Computed values

At the r²SCAN level, NdAuGe (P63mc) shows an interband ε_2 at 3 eV of 10 and an interband ε_2 at 5 eV of 11. According to r²SCAN, LaZrOSe2 (C2/m) has a nearest-neighbour Zr–O distance of 2.09 angstrom, a nearest-neighbour La–O distance of 2.46 angstrom and a nearest-neighbour Zr–Se distance of 2.68 angstrom. At the r²SCAN level, Na2In (C2221) (remark: metallic, and in good metals electrons carry most of the heat) shows a Pugh's ratio B/G of 1.76, a longitudinal wave velocity of 3.10 km s⁻¹, a v_t of 1.76 km s⁻¹, a v_m of 1.96 km s⁻¹, a Debye temperature of 189 K and a theoretical minimum κ_L of 0.39 W/m-K. At the r²SCAN level, C15 MgCu2 shows a shear modulus of 32.7 GPa, a modulus of elasticity of 88.9 GPa, a ν of 0.36, a ρ_calc of 5.97 g/cc, a bulk modulus of 104 GPa and a universal anisotropy index A^U of 1.0. Measurements on it find a shear modulus of 36 GPa (Voigt average from measured stiffnesses), a density of 5.7924 g/cm³ (single crystal, 200 K) and a bulk modulus of 88.8 GPa (single crystal, 200 K, adiabatic, from single-crystal elastic constants). At the r²SCAN level, Mg2IrZn6 (No. 136) shows a ΔE_f of -0.15 eV/atom. At the r²SCAN level, Y2Ni4CuAs3 (No. 115) shows a mean atomic volume of 15.4 Å³/atom. At the r²SCAN level, ScGa(BO3)2 (No. 148) shows an unsigned quadrupole coupling constant (QCC) of Ga of 4.42 MHz, a highest nuclear quadrupole resonance frequency of gallium of 2.21 MHz, an EFG tensor eigenvalue V_zz for B of 2.81 ×10²¹ V/m², a boron electric field gradient (EFG) asymmetry parameter of 0.00, an unsigned quadrupole coupling constant (QCC) of B of 2.76 MHz and a highest nuclear quadrupole resonance frequency of boron of 1.38 MHz. According to r²SCAN, Y2ZrO5 (No. 62) has a splitting of the top two valence bands of 0.09 eV. At the r²SCAN level, CsNa(BF4)2 (R-3) shows a theoretical bandgap of 8.86 eV. According to r²SCAN, Mn3Fe5 (No. 25) has an average Bader volume per Mn atom of 12.4 Å3 and an average Bader volume per Fe atom of 12.3 Å3. According to r2SCAN+U, VO2 (Imm2) has a first-order pressure coefficient of the electronic gap of -13.8 meV/GPa, a theoretical volume deformation potential of the band gap a_V of 2.51 eV, a theoretical direct band gap deformation potential ∂E_g,dir/∂ln V of 2.14 eV, a log-log slope of magnetic moment versus volume of 0.10 and a bulk modulus of 183 GPa. In the lab, VO2 (monoclinic M1, P21/c) shows a bulk modulus of 194 GPa (single crystal, 300 K, single-crystal XRD equation of state). At the r²SCAN level, LaYNi4Sn2 (P-6m2) shows an occupation n_3d per Ni atom of 8.9, an occupied Ni 3d band center relative to the Fermi level of -1.77 eV, an occupation n_5s per Sn atom of 1.3, an occupied Sn 5s band center relative to the Fermi level of -8.32 eV, an occupation n_5p per Sn atom of 3.1 and an occupied Sn 5p band center relative to the Fermi level of -3.22 eV. At the r2SCAN+U level, Na3MnIn3O8 (No. 166) shows an electron mass m* in the basal (ab) plane of 1.4 m_e and a m_e*[001] of 2.2 m_e. According to r²SCAN, LaRh2GaSn (No. 129) has an interband ε_2 at 3 eV of 9.2 and an interband ε_2 at 5 eV of 5.7. At the r²SCAN level, niobium(IV) oxide (No. 14) shows an effective mass m_n* for electrons 18° away from the a axis of 1.1 m_e, an electron m* at 18° relative to the a–b plane normal of 1.6 m_e and an electron effective mass along b of 4.1 m_e. As measured, NbO2 (I41/a) has an electron mass of 13 m_e. According to r²SCAN, Ca3(BO3)P (No. 194) has a m_e* (DOS) of 2.4 m_e, an effective density of states at the conduction band edge at 300 K of 9.3e+19 per cm³, an energy separation between the two lowest conduction bands of 0.01 eV, an effective mass (holes) of 1.7 m_e, a hole DOS mass m_dh of 13 m_e and an effective density of states in the valence band at 300 K of 1.1e+21 per cm³. At the r²SCAN level, CaIr6Ge3Si (No. 187) shows a R(450 nm) of 45 %, a R(550 nm) of 50 %, a R(633 nm) of 53 % and a R(650 nm) of 54 %. At the r2SCAN+U level, ZnNi2O4 (No. 8) shows an average Bader volume per Zn atom of 9.8 Å3, an average Bader volume per Ni atom of 7.9 Å3 and an average Bader volume per O atom of 10.9 Å3. At the r²SCAN level, TaPt8Ga2 (No. 12) shows an occupation n_4p per Ga atom of 2.3 and an occupied Ga 4p band center relative to the Fermi level of -4.64 eV. At the r2SCAN + SOC level, C6H18F4GeP2 (P21/c) shows an electronic band gap at the r2SCAN+SOC level of 5.94 eV. According to r²SCAN, Sr2GaSn (No. 38) has an optical absorption per unit volume of a small spherical particle in water between 400 and 700 nm of 15 μm²/μm³ and an optical absorption per unit volume of a small spherical particle in water between 700 and 1350 nm of 5.3 μm²/μm³. At the r²SCAN level, LaCu2InO4 (No. 164) shows a shear modulus of 23.8 GPa, a modulus of elasticity of 66.7 GPa, a ν of 0.40, a ρ_calc of 5.76 g/cc, a bulk modulus of 111 GPa and a universal anisotropy index A^U of 2.9. According to r2SCAN+U, NiCrF6 (No. 148) has an effective density of states in the valence band at 300 K of 2.4e+21 per cm³, an energy offset ΔE to the next same-spin valence band of 0.00 eV and an energy distance to the opposite-spin VBM of 0.67 eV. According to r²SCAN, Mg2Ir5InB2 (No. 127) has a mean atoms-in-molecules (AIM) charge on Mg of 1.66 e, a mean atoms-in-molecules (AIM) charge on Ir of -0.89 e, a mean atoms-in-molecules (AIM) charge on In of 0.71 e and a mean atoms-in-molecules (AIM) charge on B of 0.19 e.